Br4 Cd1 Na2 (No. 65), -0.75% uniaxial strain parallel to [001] / r2SCAN / optical transition energy (median) 8.844 eV / elastic strain energy 0.206 meV per atom / tension-positive uniaxial stress -0.246 GPa
Au4AgIn (Cmmm) / r2SCAN / formation energy -0.11 eV atom⁻¹
Mo4 V3 (No. 139), (110)-plane biaxial strain: +0.75% / r2SCAN / strain component in the direction normal to (110) -0.797 %
Y4SeTe5 (C2/m), on the lattice of Y4STe5 / MACE-MPA-0 (machine-learned potential) / arithmetic mean of the Voigt and Reuss shear moduli 19.96 GPa / Hill-averaged Young's modulus 49.74 GPa / Poisson's ratio νH in the Hill approximation 0.246 / longitudinal wave speed cL in a polycrystal 3.339 km s⁻¹ / shear sound speed (polycrystalline) 1.939 km s⁻¹ / θD from elastic constants 198.6 K
Hf1 N2 Zr1 (No. 187), input structure in space group P3m1 / r2SCAN / ρ_calc 10.48 g cm⁻³ / average distance from each atom to its closest neighbor 2.269 Å / lattice parameter along the a axis 3.159 Å / unit-cell parameter c 5.454 Å / smallest separation between any zirconium atom and another atom 2.294 Å
Ag1 P1 S2 (No. 99) / r2SCAN / ρ_calc 4.496 g cm⁻³ / average distance from each atom to its closest neighbor 2.266 Å / lattice parameter along the a axis 3.573 Å / unit-cell parameter c 5.871 Å / mean distance between the P site and its first-shell neighbors 2.041 Å
Co4 Ni3 Pd3 (No. 156) / EAM (force field) / B0 160 GPa
Be1 Cd5 S6 (No. 156) / HSE06 / calculated band gap 2.34 eV
TiV2NbO8 (C222) / AM05 / calculated band gap 0.00 eV
silica (SiO₂) (No. 19) / non-SCC DFTB (tight binding) / volume per atom 13.5 Å^3/atom [expt.: volume = 15.57 Å³/atom (diffraction)]
Ba2 Cu1 F6 (No. 139) / TPSS / net magnetic moment μ 0.11 μB/atom
A15 Nb₃Sb / PET-MAD-S 1.6 (machine-learned potential) / volume per atom 18.5 Å^3/atom [expt.: volume = 18.19 Å³/atom (diffraction)]
arsenic monoselenide (AsSe) (No. 14), 2 GPa / r2SCAN+D3(BJ) / lattice parameter along the a axis 6.532 Å / lattice parameter b 13.40 Å / unit-cell parameter c 9.664 Å / ρ_calc 5.270 g cm⁻³ / average distance from each atom to its closest neighbor 2.385 Å / min. Se–1NN distance 2.379 Å [expt.: AsSe (monoclinic, P21/c) at ambient pressure: density = 4.811 g/cm³; AsSe (P21/c): a = 6.73 Å (single crystal, single-crystal X-ray diffraction, on the paper's own axes)]
SrMoO3 (Imma), +1.6% biaxial strain in the (001) plane / r2SCAN / lattice parameter along the a axis 5.705 Å / lattice parameter b 8.067 Å / unit-cell parameter c 5.535 Å / ρ_calc 6.038 g cm⁻³ / average distance from each atom to its closest neighbor 2.149 Å / min. Sr–1NN distance 2.768 Å [expt.: unstrained SrMoO3 (perovskite, Pm-3m): density = 6.12 g/cm³ (from unit-cell volume)]
strontium hexafluorozirconate (SrZrF₆) (No. 148) / PBEsol / formation energy -3.86 eV atom⁻¹
Mg1 Pb4 Se1 Te4 (No. 139) / PBEsol / θD from elastic constants 192.8 K
Bi1 Co3 O8 (No. 166), 20 GPa / LDA / DOS within ~0.4 eV of EF 0.742 states/eV per atom / spin polarization near EF -57.28 % / highest spin moment of any atom 0.517 Bohr magnetons
V10Os (C2/m) / TM (remark: doubtful: the cell isn't fully relaxed) / DOS within ~0.4 eV of EF 1.312 states/eV per atom
Ir2 Nb1 (No. 12), lattice parameters set to CrIr₂ values / AM05 / DOS within ~0.2 eV of EF 0.832 states/eV per atom
As1 B2 Sb1 (No. 8), +3% uniaxial strain parallel to [100] / GLLB-SC / electron effective mass m* 0.29 m_e
Ba2 S2 Se2 Si1 (No. 11) / SevenNet-l3i5 (machine-learned potential) / formation energy -1.55 eV atom⁻¹
calcium orthogermanate (Ca₂GeO₄) (No. 14) / rigid-ion Morse (force field) / arithmetic mean of the Voigt and Reuss shear moduli 34.35 GPa / Hill-averaged Young's modulus 91.52 GPa / Poisson's ratio νH in the Hill approximation 0.332 / longitudinal wave speed cL in a polycrystal 5.944 km s⁻¹ / shear sound speed (polycrystalline) 2.979 km s⁻¹ / θD from elastic constants 420.0 K
Ga1 N4 Sc2 Y1 (No. 1), ordering with P1 symmetry, 50% of pairs unlike / HSE06 / formation energy -1.47 eV atom⁻¹
C₂₈H₂₆Sn₂ (No. 2) / HSE06+D3 / ρ_calc 1.653 g cm⁻³ / average distance from each atom to its closest neighbor 1.186 Å / lattice parameter along the a axis 5.908 Å / lattice parameter b 6.775 Å / unit-cell parameter c 16.81 Å / mean distance d_avg of the 4 nearest atoms from the Sn site 2.130 Å
Al5 Co1 Ni4 (No. 123) / PET-OMat-S (machine-learned potential) (remark: without LO-TO splitting) / highest optical phonon frequency at Γ 358 cm-1
BiPTe3 (R3m) / optB86b-vdW (remark: doubtful: the gap is so narrow that the bands may be inverted) / electron effective mass m* 0.11 m_e
Mg6 S1 Se6 Sn1 (No. 160) / r2SCAN / harmonic mean of the directional hole effective masses 0.945 m_e / arithmetic mean of the Voigt and Reuss shear moduli 42.00 GPa / Hill-averaged Young's modulus 103.8 GPa / elastic constant C11 117.2 GPa / elastic constant C12 38.16 GPa
As2 Fe1 Hf4 Zr2 (No. 38) / r2SCAN / formation energy -0.62 eV atom⁻¹
Sr5Se4Te (I4/m) / PET-OMat-S (machine-learned potential) / formation energy -1.99 eV atom⁻¹
Ag1 Ga1 La2 (No. 225) / SG4 / elastic constant C44 28.30 GPa / Poisson's ratio νH in the Hill approximation 0.366 / longitudinal wave speed cL in a polycrystal 3.291 km s⁻¹ / shear sound speed (polycrystalline) 1.514 km s⁻¹ / θD from elastic constants 171.0 K
Al1 As3 Ga2 (No. 22) / PBEsol / formation energy -0.06 eV atom⁻¹
Os4 Rh5 (No. 139) / r2SCAN / volume per atom 13.9 Å^3/atom